DFT results

HISS+SOC run on WCo2Zn in P4/mmm, -1.6% biaxial strain in the (001) plane finished: D(E) averaged from about 0.2 eV below to about 0.2 eV above E_F = 0.416 states/eV per atom, average Fermi velocity = 6.562 10⁵ m/s
OFR2 run on SrCd6Zn4 in P-6m2 finished: D(E) averaged from about 0.4 eV below to about 0.4 eV above E_F = 0.288 states/eV per atom
DFT (r2SCAN) run on titanium(III) oxyfluoride (TiOF) in P41212, #92, in the VOF lattice finished: magnetic moment = 0.33 μB/atom
EAM (force field) run on FeCoPtNi in Pmmm, #47 (remark: without LO-TO splitting) finished: highest phonon wavenumber at q = 0 (without LO–TO splitting) = 278 1/cm
rev-vdW-DF2 run on Cu2Ge3Se5 in R-3m, #166 finished: D(E) averaged from about 0.2 eV below to about 0.2 eV above E_F = 0.293 states/eV per atom
SevenNet-l3i5 (machine-learned potential) run on Ti3Cu2In3 in P-62m finished: cell volume per atom = 17.8 Å³ per atom
MACE-MPA-0 (machine-learned potential) run on Hf2Co6B in Fm-3m, #225, under biaxial strain of -1.5% in the (001) plane finished: cell volume per atom = 11.8 Å³ per atom
RPA@PBEsol run on CoPt4 in I4/mmm, no spin (remark: doubtful: it includes the strain energy of another functional's geometry) finished: ΔE vs. the FM-initialized calculation = 468.2 meV per Co atom
GAM run on NiMoO3 in R-3, #148 (remark: doubtful: it includes the strain energy of another functional's geometry) finished: ΔE_f = -0.94 eV/atom
DFT-PBEsol run on Cu2TiN2 in P-3m1 finished: D(E) averaged from about 0.2 eV below to about 0.2 eV above E_F = 0.167 states/eV per atom, G_Hill = 96.75 GPa, modulus of elasticity (Hill average) = 249.8 GPa, C11 = 381.8 GPa, C12 = 128.8 GPa, C13 = 143.6 GPa
PBEsol+D3(BJ) run on RbCdCO3F in P-6m2, #187 finished: cell volume per atom = 14.2 Å³ per atom [experimental value: RbCdCO3F (P-6c2): volume = 15.23 Å³/atom (293 K, diffraction)]
DFT-PBEsol run on NiPd2CuSn4 in C2/m, #12, -2.4% uniaxial deformation along [001] finished: D(E) averaged from about 0.2 eV below to about 0.2 eV above E_F = 0.468 states/eV per atom, energy difference ΔE with respect to the unstrained lattice = 2.263 meV/atom, applied uniaxial stress (σ > 0 for tension) = -1.546 GPa
rVV10 run on COTe in R3m, #160, +1% uniaxial deformation along [11-20] finished: computed E_g = 2.42 eV
SevenNet-0 (machine-learned potential) run on ZrGa12 in Fm-3m, #225 finished: C11 = 35.07 GPa, C12 = 58.69 GPa, C44 = 15.72 GPa
DFT-PBEsol run on Ti2CoAl2 in R3m, #160 finished: magnetic moment = 0.07 μB/atom
BLYP run on MgMn3SeSTe2 in Cm finished: maximum spin magnetic moment on a single atom = 4.691 μB
MACE-MPA-0 (machine-learned potential) run on HfTa6P4 in P-6m2, #187 (remark: doubtful: the cell is unstable against strain in DFT) finished: bulk modulus B_0 = 222 GPa
DFT (LDA) run on Ga2Al2N3Sb in Cm, #8 finished: softest optical mode frequency at q = 0 (negative if unstable) = 63.05 1/cm
rev-vdW-DF2 run on β-indium monoselenide, under biaxial strain of +2% in the (0001) plane (remark: without LO-TO splitting) finished: highest phonon wavenumber at q = 0 (without LO–TO splitting) = 210 1/cm [experimental value: unstrained InSe (P63/mmc): highest zone-centre phonon = 227 cm⁻¹ (micro-Raman at room temperature)]
hybrid DFT (HSE06) run on Rb2NaNF6 in Fm-3m, #225 finished: cell volume per atom = 14.3 Å³ per atom
DFT-PBEsol run on BaSrCo4P8 in P4/mmm, #123 finished: D(E) averaged from about 0.4 eV below to about 0.4 eV above E_F = 0.570 states/eV per atom
WC run on Pd5Ag2Cu2Sn3 in Imm2, #44, +2.4% uniaxial deformation along [001] finished: D(E) averaged from about 0.4 eV below to about 0.4 eV above E_F = 0.374 states/eV per atom
DFT (LDA) run on Mg3S2Se in Cm, #8 finished: E − E(Cc ordering) = 2.656 meV/atom
DFT-PBEsol run on DyPo in R-3m, #166 finished: D(E) averaged from about 0.4 eV below to about 0.4 eV above E_F = 2.539 states/eV per atom, maximum spin magnetic moment on a single atom = 4.439 μB
hybrid DFT (HSE06) run on InLaAu2Zn2 in C2/m finished: bulk modulus B_0 = 78 GPa
TASK run on InSnCrCl6 in P3, +4.5% shear strain between [1-100] and [11-20] finished: maximum spin magnetic moment on a single atom = 2.957 μB
r2SCAN+SOC run on Ta2WGe2 in P4/mbm, #127 finished: D(E) averaged from about 0.2 eV below to about 0.2 eV above E_F = 0.501 states/eV per atom
optB88-vdW run on PtS2F2 in C2/m, at 1.5 GPa finished: D(E) averaged from about 0.2 eV below to about 0.2 eV above E_F = 0.473 states/eV per atom
hybrid DFT (HSE06) run on PbCd2ZnSe4 in Cm, #8 finished: computed min. direct gap = 1.959 eV
DFT (r2SCAN) run on CoNi3SiGe in P3m1, at 9 GPa finished: volume change = -3.731 %
r2SCAN+D3(BJ) run on Sc2Si4O11 in P-1, #2, at p = 1.5 GPa finished: d_max from O to its first coordination shell = 1.814 Å, volume change = -2.447 %
TM run on UFe2Si2 in I4/mmm, #139, +2.25% biaxial strain in (001), no Poisson relaxation finished: magnetic moment = 0.26 μB/atom